{"formula": "ZnSe", "sg": "R3m", "case": "+0.5% biaxial strain in the (0001) plane", "xc": "Stillinger-Weber (force field)", "total energy per atom referenced to zero strain [meV per atom]": 0.391, "average in-plane normal stress (+ tensile, − compressive) [GPa]": 0.545}
{"formula": "monoclinic AgLiWO₄", "sg": "C2, monoclinic", "case": "C2 configuration", "xc": "EV93", "effective mass of electrons [m₀]": 3.28}
{"formula": "CoRh4Ni2Cu", "sg": "P4mm", "xc": "GGA-PBEsol", "wavenumber of the lowest-lying optical phonon at the Brillouin zone centre (negative if imaginary) [cm^-1]": 75.80}
{"formula": "orthorhombic Mn₂Te", "sg": "Cmcm, orthorhombic", "xc": "rVV10", "remark": "not the ground state; doubtful", "cell volume per atom [A^3/atom]": 19.9}
{"formula": "D019 MoIr₃", "case": "+3% uniaxial strain parallel to [11̄00]", "xc": "WC", "electronic density of states near the Fermi level (within about 0.2 eV) [states/eV per atom]": 0.627}
{"formula": "rhombohedral ZrTe₂ (zirconium ditelluride)", "sg": "R3̄m, rhombohedral", "xc": "r2SCAN+D3(BJ)", "cell volume per atom [A^3/atom]": 31.9}
{"formula": "In2Se3S2", "sg": "Cm", "xc": "MACE-MPA-0+D3(BJ) (machine-learned potential)", "cell volume per atom [A^3/atom]": 25.6}
{"formula": "trigonal Ru₂IrO₆", "sg": "P3̄m1, trigonal", "xc": "HSE", "electronic density of states near the Fermi level (within about 0.2 eV) [states/eV per atom]": 0.232}
{"formula": "hexagonal V₆CuTeSe", "sg": "P6̄, hexagonal", "xc": "rMS-RPBEl", "calculated bandgap energy [eV]": 0.00}
{"formula": "rhombohedral BaBi₂Ga₂O₇", "sg": "R32, rhombohedral", "xc": "GGA-PBEsol", "ΔHf [eV atom⁻¹]": -1.82}
{"formula": "tetragonal Mg₂ZrTiIr₂Zn₂", "sg": "P4̄m2, tetragonal", "xc": "r2SCAN+SOC", "electronic density of states near the Fermi level (within about 0.2 eV) [states/eV per atom]": 0.661}
{"formula": "tetragonal AuAlSiO₄", "sg": "I4̄, tetragonal", "xc": "WC", "calculated bandgap energy [eV]": 0.68}
{"formula": "monoclinic Sr₂LaNbO₆", "sg": "C2/m, monoclinic", "xc": "r²SCAN", "remark": "doubtful", "effective mass of electrons [m₀]": 0.93}
{"formula": "tetragonal Th₂FeSnN₂As₂", "sg": "P4̄m2, tetragonal", "xc": "r²SCAN", "cell volume per atom [A^3/atom]": 19.7}
{"formula": "monoclinic CrPdAu₆", "sg": "C2/m, monoclinic", "xc": "SevenNet-l3i5 (machine-learned potential)", "cell volume per atom [A^3/atom]": 17.3}
{"formula": "rhombohedral ordered AlAs₀.₄Sb₀.₆", "sg": "R3m, rhombohedral", "xc": "r2SCAN+D3(BJ)", "effective mass of electrons [m₀]": 0.13}
{"formula": "trigonal ordered Mg₀.₅Zn₀.₅S", "sg": "P3m1, trigonal", "xc": "GGA-PBEsol", "direction-averaged hole mass mh (harmonic mean) [m₀]": 0.513}
{"formula": "ZnGa2Se4", "sg": "Fd-3m", "case": "-4.5% uniaxial strain along [110], other dimensions held", "xc": "PET-OMat-S (machine-learned potential)", "total energy per atom referenced to zero strain [meV per atom]": 16.78, "uniaxial stress σ (positive in tension) [GPa]": -5.473}
{"formula": "monoclinic CoTeCl", "sg": "P2₁/m, monoclinic", "xc": "rev-vdW-DF2", "remark": "without LO-TO splitting", "highest-frequency Γ mode without LO–TO splitting [cm^-1]": 277}
{"formula": "FeRu4In5", "sg": "P4/mmm", "case": "at 2.5 GPa", "xc": "MS-PBEl", "magnetization M [μB/atom]": 0.27}
{"formula": "α-nickel molybdate", "xc": "r²SCAN", "largest local magnetic moment (spin contribution) [μB]": 1.659, "experimental value": "ordered moment 1.45 μB (for Ni, 1.5 K, neutron powder diffraction)"}
{"formula": "WMn2AlB4", "sg": "Pmmm", "xc": "BEEF-vdW", "ΔHf [eV atom⁻¹]": -0.37}
{"formula": "hexagonal CoPtFe₆", "sg": "P6̄m2, hexagonal", "xc": "r²SCAN", "remark": "not the ground state", "magnetization M [μB/atom]": 2.44}
{"formula": "orthorhombic Mn₃Co₂PtNi₂", "sg": "Fmm2, orthorhombic", "case": "(001) in-plane biaxial strain of +1.2%", "xc": "GGA-PBEsol", "remark": "doubtful", "magnetization M [μB/atom]": 0.00}